According to hybrid DFT (HSE06), monoclinic O6 Sc10 Se9 in C2/m, #12 has a computed min. direct gap of 2.13 eV. At the DFT (r2SCAN) level, NF3 in R3m shows an E_form of -0.52 eV atom⁻¹. At the strained cells' stresses (r2SCAN+rVV10) level, YInS2 in R-3m (temperature: 600, bands: hse06, carriers: holes, doping: 19) shows a longitudinal modulus used as AMSET input of 85 GPa. At the DFT (PBEsol) level, orthorhombic Ni1 P2 in Pnnm, #58 shows an E_form of -0.49 eV atom⁻¹. As measured, Ni1 P2 (C2/c) has a formation enthalpy of -0.447 eV/atom (298 K). According to DFT (r2SCAN), cubic Bi1 Rh1 Te1 in P213, #198 has a shear modulus of elasticity of 60 GPa and a Young's modulus (Y) of 150 GPa. According to r2SCAN+U, with HSE06's ε∞, orthorhombic Fe1 O8 V3 in Amm2, #38 has a low-frequency dielectric constant of 26.4. According to r2SCAN with the gap of G₀W₀@r2SCAN, with independent particles, monoclinic Au1 O1 in P21/c, #14 (gap: G0W0, wavelength: 193, period: 100, width: 30, height: 150) has a n_film(193 nm) of 2.12 and an Im(ñ) of the film at 193 nm of 1.31. According to r2SCAN+U, of the electrons alone, at long wavelengths, orthorhombic Cu2 O3 Ti1 in Pmmn, #59 has a birefringence Δn of 0.209 and an optical index n of 2.434. According to r2SCAN+rVV10, tetragonal Cl4 S2 Sn1 Zn2 in P42/nmc, #137 has a magnetic moment per atom of 0.00 Bohr magnetons per atom. According to r2SCAN+rVV10, monoclinic Ga1 K1 Te2 in C2/c, #15 has a computed band-gap energy of 1.66 eV. At the r2SCAN+U level, layered LiCrO2 in R-3m, #166 shows a bulk modulus K of 139 GPa. Experimentally, LiCrO2 (R-3m) has a bulk modulus of 161 GPa (powder, 300 K, synchrotron X-ray diffraction in a diamond anvil cell with neon). According to DFT (r2SCAN), GaAl3O6 in Cm (temperature: 300, grain: 20) has a lattice thermal conductivity along the c axis at 300 K (BTE, r2SCAN) of 23.10 W m⁻¹ K⁻¹.